Calculated properties

When Ta2V3Al (space group R-3m) is calculated with GGA-PBEsol, the electronic DOS in a window of about ±0.4 eV centered on the Fermi energy is 1.047 states/eV per atom and the maximum zone-centre phonon frequency ω_max of the modelled cell is 467.4 cm^-1.

We ran MACE-MPA-0 (machine-learned potential) on Ta2W2Ru (space group I4/mmm, #139) and found that its lowest zone-center optical phonon frequency (negative if imaginary) is 87.97 cm^-1.

We ran evGW@r²SCAN on wolframite-type GaTaO4 (+2.4% (001) biaxial strain, out-of-plane dimension fixed) and found that its theoretical bandgap is 5.85 eV. When unstrained GaTaO4 (P2/c) is measured, the band gap is 4.61 eV (powder, diffuse reflectance).

When TiAs (space group P63/mmc, #194) (uniaxially strained by +1.5% along [11-20]) is calculated with SevenNet-l3i5 (machine-learned potential), the strain-induced change in total energy is 0.976 meV per atom and the σ (uniaxial, tension positive) is 1.160 GPa.

When BaCaBeSb2 (space group Cmc21, #36) (+1.6% (100) biaxial strain, out-of-plane dimension fixed) is calculated with r²SCAN (remark: without LO-TO splitting), the maximum zone-center phonon frequency (no LO-TO splitting) is 345 cm^-1.

We ran GGA-PBEsol on Rh3Ga (space group Fmmm) and found that its mean atomic volume is 13.6 Å³/atom.

We ran HSE on PdNi2In (space group P4/mmm, #123) (remark: doubtful: it relaxed to a cell whose proportions differ from the given one's by over 8%; without LO-TO splitting) and found that its maximum zone-center phonon frequency (no LO-TO splitting) is 213 cm^-1.

We ran GGA-PBEsol on CsAlS2 (space group C2/c) (+1.6% uniaxial strain along [010]) and found that its static dielectric constant κ is 8.1.

When TiZrTaSe6 (space group P3m1, #156) is calculated with optB88-vdW, the electronic DOS in a window of about ±0.2 eV centered on the Fermi energy is 0.384 states/eV per atom.

When SnGeCO6 (space group P312, #149) is calculated with GGA-PBEsol, the ΔH_f is -0.91 eV/atom.

When TaNbCo4Al6 (space group I4/mmm, #139) (under biaxial strain of +0.5% in the (100) plane) is calculated with r²SCAN, the lowest zone-center optical phonon frequency (negative if imaginary) is 120.0 cm^-1.

We ran HSE on SnO (space group Pmn21, #31) and found that its theoretical minimum vertical band gap is 2.772 eV. In experiments on SnO (P4/nmm), the smallest direct gap is 2.27 eV.

We ran r²SCAN on Sn3SbO4F3 (space group R3, #146) (remark: without LO-TO splitting) and found that its maximum zone-center phonon frequency (no LO-TO splitting) is 760 cm^-1.

We ran r²SCAN on BeMg3SeTeS2 (space group Cm, #8) (uniaxially strained by -1.6% along [010]) and found that its first-shell Te bond distance (max.) is 2.790 angstrom and its average transverse strain is 0.493 %.

We ran GGA-PBEsol on K2YBiSe3S (space group Pm) and found that its harmonic mean of the directional hole effective masses is 0.892 m₀, its modulus of rigidity (Hill average) is 23.52 GPa, its VRH Young's modulus is 58.69 GPa, its maximum zone-centre phonon frequency ω_max of the modelled cell is 229.4 cm^-1, its ΔE_mix vs. P2/m K2YBiS4 and P2/m K2YBiSe4 is 1.148 meV per atom and its Poisson's ratio (Hill) is 0.248.

We ran r²SCAN on cubic SrGeO3 (pressure: 10 GPa) and found that its cell length a is 3.744 angstrom, its crystallographic density D_x is 6.586 g/cm3, its average nearest-neighbor distance is 2.027 angstrom and its mean bond length between the Ge site and its 6 nearest neighbours is 1.872 angstrom. Measurements on SrGeO3 (triclinic, P-1) at ambient pressure find a density of 4.47 g/cm³ (direct density measurement).

We ran PET-OMat-S (machine-learned potential) on Zr2PdSb3 (space group P-4m2, #115) (under biaxial strain of +1.5% in the (001) plane) and found that its mean atomic volume is 23.0 Å³/atom.

When CdSnTeO6 (space group P312) is calculated with RPA@r²SCAN, the ΔH_f is -1.46 eV/atom.

We ran PET-OMAD-S (machine-learned potential) on ScAgTiS4 (space group Imma, #74) and found that its modulus of rigidity (Hill average) is 24.71 GPa, its VRH Young's modulus is 67.30 GPa, its Poisson's ratio (Hill) is 0.362, its v_L (polycrystal) is 5.388 km s⁻¹, its S-wave velocity of the polycrystalline material is 2.509 km s⁻¹ and its Debye temperature Θ_D from the average sound velocity is 310.5 K.

When RuIr3 (space group Cmmm) is calculated with GGA-PBEsol, the electronic DOS in a window of about ±0.2 eV centered on the Fermi energy is 0.883 states/eV per atom, the average band velocity magnitude at E_F is 6.613 10⁵ m/s, the orientationally averaged unscreened plasma frequency is 9.926 eV, the (ρλ)_avg over directions is 3.944 10⁻¹⁶ Ω m² and the energy difference ΔE with respect to the I4/mmm phase is 7.07 meV per atom.

We ran HSE on HfSi2 (space group P6222, #180) and found that its electronic DOS in a window of about ±0.2 eV centered on the Fermi energy is 0.277 states/eV per atom.

We ran r²SCAN on Cu2HgSnSe3Te (space group Cm, #8) (-1.5% (010) biaxial strain, out-of-plane dimension fixed) and found that its average nearest-neighbor distance is 2.470 angstrom, its shortest center-to-vertex distance in the Se coordination polyhedron is 2.385 angstrom and its first-shell Se bond distance (max.) is 2.680 angstrom.

We ran mBEEF on ScPdP (space group F-43m) and found that its ΔH_f is -1.10 eV/atom.

We ran AFQMC on AlGaO2 (space group Imm2) and found that its E_coh per atom is 5.209 eV/atom.